First-principles data

We ran r²SCAN+D3(BJ) on monoclinic Sb2STe2 (Cm, #8) (external pressure of 6 GPa) and found that its a is 14.39 Å, its b-axis lattice constant is 4.017 Å, its c-axis lattice parameter is 8.936 Å, its density ρ is 6.847 g/cm3, its nearest-neighbor distance averaged over all atoms is 2.710 Å and its distance from tellurium to the closest atom in its first coordination shell is 2.795 Å.

We ran r²SCAN+SOC on trigonal ZrMoSi2C4 (P3m1, #156) and found that its ΔHf is 0.10 eV/atom.

When monoclinic Mn2Ru5RhGa4 (Cm, #8) is calculated with PBEsol (remark: not the ground state), the a is 8.399 Å, the b-axis lattice constant is 5.979 Å, the c-axis lattice parameter is 6.622 Å, the density ρ is 10.50 g/cm3, the nearest-neighbor distance averaged over all atoms is 2.539 Å and the β (conventional cell) is 108.5 degrees.

When cubic Cs2KIrO6 (Fm-3m, #225) is calculated with HSE06, the calculated band gap Eg is 1.48 eV.

We ran r2SCAN on CaYCo (Cmcm) (spins alternating (100) planes) and found that its density ρ is 3.672 g/cm3 and its nearest-neighbor distance averaged over all atoms is 2.884 Å.

When hexagonal Ta6GaSi (P-6m2, #187) is calculated with MS2, the mean atomic volume is 16.7 Å³ per atom.

When rhombohedral CdHg3Zn3Se7 (R3m, #160) is calculated with LDA+U, the mean atomic volume is 25.0 Å³ per atom.

We ran r2SCAN on monoclinic Na5NpO6 (C2/m, #12) (under biaxial strain of +1.5% in the (100) plane) and found that its maximum distance from O to its first-shell neighbors is 2.049 Å and its out-of-plane strain ε⊥ for the (100) orientation is -0.739 %.

When orthorhombic CaYCu2Ga (Imm2, #44) (fixed CaYIr2Ga cell) is calculated with r²SCAN-L, the calculated band gap Eg is 0.00 eV.

We ran r2SCAN on calcite-type FeBO3 (+2% strain applied along the [0001] axis) and found that its mean atomic volume is 9.0 Å³ per atom. When unstrained FeBO3 (R-3c) is measured, the volume is 8.95 Å³/atom (diffraction).

When hexagonal SrFe2HfO6 (P-6m2, #187) is calculated with PET-OMat-S (machine-learned potential), the lowest zone-center optical phonon frequency (negative if imaginary) is -266.2 1/cm.

We ran PBEsol on trigonal AgGaSe2 (P3m1, #156) and found that its mean atomic volume is 21.3 Å³ per atom. Experimentally, AgGaSe2 (I-42d) has a volume of 24.26 Å³/atom (diffraction).

We ran r2SCAN on tetragonal Nb5Se4 (I4/m, #87) (under biaxial strain of +2% in the (110) plane) and found that its near-Fermi-level density of states (DOS, window half-width ≈ 0.2 eV) is 0.518 states/eV per atom, its strain-induced change in total energy is 9.785 meV per atom and its average in-plane stress (tensile positive) is 3.997 GPa.

We ran PBEsol on monoclinic La4Y2Si3Se3 (C2/m, #12) and found that its near-Fermi-level density of states (DOS, window half-width ≈ 0.4 eV) is 0.417 states/eV per atom.

When ScAgIn2 (Fm-3m) is calculated with LDA, the bulk modulus K is 82 GPa.

We ran PBEsol on monoclinic Pt2AlSi (P21/m, #11) and found that its near-Fermi-level density of states (DOS, window half-width ≈ 0.2 eV) is 0.216 states/eV per atom.

When Ta3MoN2 (P3m1) (+1.5% biaxial strain in the (0001) plane) is calculated with r²SCAN+SOC, the mean atomic volume is 13.2 Å³ per atom.

We ran PBEsol on FePt6Ni (P4/mmm) (+3% biaxial strain in the (001) plane) and found that its near-Fermi-level density of states (DOS, window half-width ≈ 0.4 eV) is 1.278 states/eV per atom, its near-EF spin polarization is -16.56 %, its highest spin moment of any atom is 3.196 μB, its strain-induced change in total energy is 20.68 meV per atom and its average in-plane stress (tensile positive) is 7.145 GPa.

When tetragonal TiTa4Fe5 (P4/mmm, #123) (under biaxial strain of -1.2% in the (001) plane) is calculated with PBEsol, the a is 2.969 Å, the c-axis lattice parameter is 15.26 Å, the density ρ is 12.98 g/cm3, the nearest-neighbor distance averaged over all atoms is 2.590 Å, the distance from iron to the closest atom in its first coordination shell is 2.555 Å and the maximum distance from Fe to its first-shell neighbors is 3.071 Å.

We ran optPBE-vdW on orthorhombic CrBrI2 (Cmcm, #63) (remark: not the ground state) and found that its mh* (harmonic average over directions) is 3.834 m0, its highest spin moment of any atom is 2.986 μB and its E − E(Ama2) is -3.43 meV per atom.

We ran HSE06 on Ca2LaAgSe4 (Cmmm) (remark: doubtful) and found that its mh* (harmonic average over directions) is 0.522 m0.

When Cd2Zn4STe2Se3 (Cm) (-3% biaxial strain in the (001) plane) is calculated with r2SCAN (remark: doubtful: two programs disagree under PBEsol), the strain-induced change in total energy is 16.97 meV per atom.

We ran PBEsol on rhombohedral Ga4BP5 (R3m, #160) (external pressure of 6 GPa) (remark: doubtful) and found that its conduction-band effective mass is 0.26 m0.

We ran r²SCAN+D3(BJ) on TiRuSi (Pnma) and found that its mean atomic volume is 14.2 Å³ per atom. As measured, TiRuSi (Ima2) has a volume of 14.16 Å³/atom (diffraction).